Computed values

Formula, Symmetry, System, observed, Method, Remark, Result
WSnS4, -, ultrathin sheet, -, DFT (PBEsol), -, vacuum work function 5.5 eV
face-centered cubic Mo, -, -, Mo (Im-3m): volume = 15.59 Å³/atom (diffraction), AM05, -, atomic volume 16 Å3/atom
Ti3Mo3Co7, R3m, -, -, DFT-LDA, -, formation energy -0.3 eV per atom
MgSiO3, R3c, -, MgSiO3 (akimotoite): bulk modulus = 212 GPa (adiabatic), MACE-MPA-0 (machine-learned potential), -, bulk modulus B 216 GPa
HfNiGeSi, Pmn21, -, -, DFT (PBE), -, electronic density of states near the Fermi level (within about 0.2 eV) 0.314 states/eV per atom
novgorodovaite (CaCH2O3Cl), -, (001) plane strained biaxially by -1%, -, HSE06@PBE, -, computed electronic band gap 5.2 eV
InVO4, I41/a, uniaxial strain ε = -0.75% along [110], unstrained InVO4 (Cmcm): volume = 13.53 Å³/atom (diffraction), MACE-MPA-0 (machine-learned potential), -, atomic volume 11 Å3/atom
Ga2AlAs3, Imm2, "+1.6% uniaxial deformation along [010], cell otherwise fixed", -, DFT (PBE), -, m_e* 0.04 mₑ
SrNi2AuIn3, Pmmn, -, -, DFT (PBE), -, net magnetization 0.0 μ_B/atom
GeScSbS4, I-4m2, -, -, DFT (PBE), -, mass density 3.930 g/cm3; mean distance to the closest neighbouring atom 2.631 Å; unit-cell edge length a 5.382 Å; lattice parameter c 10.72 Å; mean distance between the scandium site and the 6 closest atoms 2.644 Å
ScCo6AsP3, P-6m2, -, -, DFT (PBEsol), -, electronic density of states near the Fermi level (within about 0.4 eV) 0.696 states/eV per atom
BaSrHfTiO6, F-43m, -, -, SevenNet-l3i5 (machine-learned potential), -, atomic volume 14 Å3/atom
Ag2AlGaTe4, I-4, -, -, PET-OMAD-S+D3(BJ) (machine-learned potential), -, atomic volume 29 Å3/atom
Ni2GaO4, Fd-3m, -, -, PBE+U, -, net magnetization 0.4 μ_B/atom
ZnHgSTe, Pmm2, +1.5% shear strain between [100] and [001], -, Stillinger-Weber (force field), -, strain energy 0.514 meV atom⁻¹; shear stress τ 0.414 GPa
stishovite (SiO2), -, -, "formation enthalpy = -874.4 kJ/mol (stishovite, 298 K)", DFT (PBEsol), -, formation energy -2.8 eV per atom
Cs2ZrF4I2, P4/mmm, -, -, RPBE, doubtful: it includes the strain energy of another functional's geometry, formation energy -2.2 eV per atom
zinc blende SrO, F-43m, -, "SrO (Fm-3m): volume = 17.19 Å³/atom (298 K, diffraction)", TPSS, -, atomic volume 22 Å3/atom
Pb3SSeTe, Cm, -, -, PET-OMAD-S (machine-learned potential), -, frequency of the lowest Γ-point optical mode (negative values denote imaginary frequencies) 20.56 cm-1
Fe3N4, Fd-3m, -, -, r2SCAN+rVV10, -, electronic density of states near the Fermi level (within about 0.4 eV) 0.538 states/eV per atom; electron spin polarization in an energy window around E_F -12.86 %; largest local spin magnetic moment μ_spin 2.108 μ_B
VSSe, -, "ultrathin sheet, using the MoSSe cell parameters", -, HSE06 hybrid DFT, -, largest local spin magnetic moment μ_spin 1.215 μ_B
InGaAsSb, Pmm2, (001) plane strained biaxially by +2.4%, -, PET-MAD-S 1.6 (machine-learned potential), without LO-TO splitting, highest phonon wavenumber at q = 0 (without LO–TO splitting) 217 cm-1
Nb2Zr2N3, I4/mmm, uniaxial strain ε = +2.4% along [110], -, DFT (PBE), -, mean lateral strain ε_lat -0.672 %
CoNi2Si6, I4/mmm, -, -, DFT (PBE), -, electronic density of states near the Fermi level (within about 0.2 eV) 0.164 states/eV per atom
theta-Ni2Si, -, at 6 GPa, -, DFT (PBE), -, electronic density of states near the Fermi level (within about 0.2 eV) 0.553 states/eV per atom
CsPbCl2Br, P4/mmm, -, -, DFT-LDA, -, hole effective mass m_h* harmonically averaged over directions 0.195 mₑ
AlCl3, C2/m, (001) plane strained biaxially by -1.5%, -, PBE+D3, -, computed minimum direct energy gap 5.169 eV
2H-ZnSe, -, -, band gap = 2.79 eV (hexagonal), PBE0@PBE, -, computed electronic band gap 3.3 eV
glaserite-type K3NaSe2O8, P-3m1, +3% uniaxial strain along [1-100], -, rVV10, -, m_e* 0.52 mₑ
CoNiAl2, Pmc21, -, -, r2SCAN meta-GGA, doubtful: it includes the strain energy of another functional's geometry, formation energy -0.4 eV per atom
NdIrGe3, I4mm, -, -, PET-OMat-S (machine-learned potential), -, modulus of rigidity (Hill average) 38.35 GPa; Hill Young's modulus E_H 101.7 GPa; elastic tensor component C11 147.0 GPa; elastic tensor component C12 73.50 GPa; elastic tensor component C13 70.91 GPa; elastic tensor component C33 154.3 GPa
Ta3SnSe6, P63/mcm, -, -, DFT (PBE), -, mass density 7.738 g/cm3; mean distance to the closest neighbouring atom 2.648 Å; unit-cell edge length a 6.055 Å; lattice parameter c 15.35 Å; mean distance between the selenium site and the 3 closest atoms 2.617 Å